When Lu₁₆Zr₁₅O₅₅PN (space group Pm, #6) is calculated with DFT-r2SCAN, the net magnetization is 0.00 μB/atom.

We ran DFT-r2SCAN on kagome Sn₂Fe₃ (space group R3̄m, #166) and found that its net magnetization is 1.46 μB/atom. Experiment gives it a net moment of 1.26 μB/atom (roughly, at 5 K, by magnetometry, on a single crystal).

When Be₅Se₃F₁₀ (space group R3̄, #148) is calculated with DFT-HSE06, the net magnetization is 0.00 μB/atom.

When GaTi3O8 (space group C2/m) is calculated with r²SCAN+U (remark: the magnetic order is undecided), the net magnetization is 0.05 μB/atom.

We ran DFT-r2SCAN on Sn₄Na₈O₁₁ (space group P1, #1) and found that its net magnetization is 0.00 μB/atom.

When WRe2Rh3 (space group Pmma) is calculated with DFT-r2SCAN, the net magnetization is 0.00 μB/atom.

When Ca4MgSe5 (space group I4/m) is calculated with r²SCAN+rVV10, the net magnetization is 0.00 μB/atom.

We ran DFT-PBEsol on rutile TiO₂ and found that its net magnetization is 0.00 μB/atom.

When RuDyGeSi (space group P2₁/m, #11) is calculated with DFT-r2SCAN (remark: 4f moments left out), the net magnetization is 0.00 μB/atom.

When Cs₂TeF₆ (space group Fm3̄m, #225) is calculated with DFT-r2SCAN, the net magnetization is 0.00 μB/atom.

When YSi (space group Pnma, #62) is calculated with DFT-r2SCAN, the net magnetization is 0.00 μB/atom.

When U4Zr5C9 (space group I4/mmm) is calculated with DFT-PBEsol, the net magnetization is 0.00 μB/atom.

When Sc15Ru8IrPt7Si (space group Cm) is calculated with DFT-PBEsol, the net magnetization is 0.00 μB/atom.

We ran r²SCAN+rVV10 on In₈SeS₅Cl₆ (space group P31m, #157) and found that its net magnetization is 0.00 μB/atom.

We ran DFT-r2SCAN on NbInBO₃N (space group P3, #143) and found that its net magnetization is 0.00 μB/atom.

We ran DFT-r2SCAN on NpDy₃O₈ (space group I4/mmm, #139) (remark: 4f moments left out) and found that its net magnetization is 0.00 μB/atom.